DFT results

| Formula | Space group | Case | Theory | Remark | Result | expt. |
|---|---|---|---|---|---|---|
| tetragonal RhNiP | #129 | - | WC | doubtful: it includes the strain energy of another functional's geometry | formation energy -0.7 eV/atom | - |
| tetragonal NbPt | #123 | - | GGA-PBEsol | - | elastic constant C13 186.5 GPa; elastic constant C33 435.7 GPa; elastic constant C44 168.8 GPa; ħω_p (directional average) 6.695 eV; basal-plane Drude plasma energy ħω_p 6.859 eV; intraband plasma frequency ω_p (E ∥ c) 6.353 eV | - |
| monoclinic MgCd2O3 | #9 | - | SCAN+rVV10 | doubtful: it includes the strain energy of another functional's geometry | formation energy -1.8 eV/atom | - |
| tetragonal Mg5ZnO6 | #115 | at 1.5 GPa | PBEsol+D3(BJ) | - | V/N 14 Å³/atom | - |
| Nb5TaIr2 | P-4m2 | - | SevenNet-l3i5 (machine-learned potential) | - | V/N 17 Å³/atom | - |
| rhombohedral ReB2 | #166 | - | GGA-PBEsol | - | electronic DOS in a window of about ±0.2 eV centered on the Fermi energy 0.276 states/eV per atom | - |
| monoclinic ordered TiTa0.5Nb0.5C2 | #10 | - | r²SCAN | - | cell length a 5.382 angstrom; b-axis lattice constant 3.119 angstrom; unit cell dimension c 5.397 angstrom; crystallographic density D_x 8.120 g/cm3; mean nearest-neighbour (NN) spacing 2.192 angstrom; conventional unit cell angle β 109.5 degrees | - |
| cubic Y3LuAl4 | #229 | - | HSE | - | electronic DOS in a window of about ±0.4 eV centered on the Fermi energy 0.334 states/eV per atom; highest Gamma-point phonon wavenumber of the calculated cell 287.7 cm^-1; YAl–LuAl mixing energy (Pm-3m endmembers as reference) 3.167 meV/atom | - |
| trigonal ordered Hf1.5Zr0.5CS | #156 | - | HISS | - | calculated band gap E_g 0.0 eV | - |
| orthorhombic RbAuSe | #63 | on the lattice of CsAuSe | GW (G₀W₀@PBE) | - | calculated min. direct gap 3.264 eV | - |
| tetragonal Au2InBi2Sb | #115 | - | r2SCAN+SOC | - | electronic DOS in a window of about ±0.4 eV centered on the Fermi energy 0.400 states/eV per atom | - |
| monoclinic Ba2BiSbO2Te3 | #8 | - | r2SCAN+D3(BJ) | doubtful: it includes the strain energy of another functional's geometry | Ba2Bi2O2Te3–Ba2Sb2O2Te3 mixing energy (C2/m endmembers as reference) -0.242 meV/atom | - |
| Ag2GaAlO4 | P-3m1 | - | r²SCAN | doubtful | hole eff. mass (directional harmonic avg.) 2.513 m₀ | - |
| tetragonal LaRu2Sb2 | #139 | - | r²SCAN | - | ρλ figure of merit for c-axis transport 12.06 10⁻¹⁶ Ω m² | - |
| cubic Cd7Sn | #225 | on the lattice of Ag7Sn | r2SCAN+SOC | - | calculated band gap E_g 0.0 eV | - |
| monoclinic Ca5VO6 | #12 | +2% uniaxial strain along [010], other dimensions held | r2SCANh | not the ground state | maximum atom-resolved spin moment 2.460 μ_B; ΔE vs. the undeformed cell 3.728 meV/atom; uniaxial stress (tension positive) 4.516 GPa | - |
| monoclinic Ti3Ge5As | #5 | - | HISS | - | V/N 15 Å³/atom | - |
| SC16 GaAs | - | - | GFN1-xTB (tight binding) | - | V/N 22 Å³/atom | GaAs (F-43m): volume 22.59 Å³/atom (diffraction) |
| rhombohedral Mo2W5 | #166 | - | HSE | - | electronic DOS in a window of about ±0.2 eV centered on the Fermi energy 0.368 states/eV per atom | - |
| tetragonal ZrNbGe2Sb2 | #99 | - | optB86b-vdW | - | formation energy -0.5 eV/atom | - |
| Sc2PN | P4/mmm | at 1.5 GPa | HSE12 | - | lowest q = 0 optical phonon frequency ν_opt (minus sign if imaginary) -205.5 cm^-1 | - |
| hexagonal HfCuGa | #187 | - | HSE | - | Debye temperature Θ_D from the average sound velocity 375.5 K | - |
| tetragonal SrAgSCl | #129 | -1.2% uniaxial strain along [001] | HSE | - | calculated min. direct gap 2.125 eV | - |
| BaTa2O6 | P-31m | - | GGA-PBEsol | - | Debye temperature Θ_D from the average sound velocity 310.3 K | - |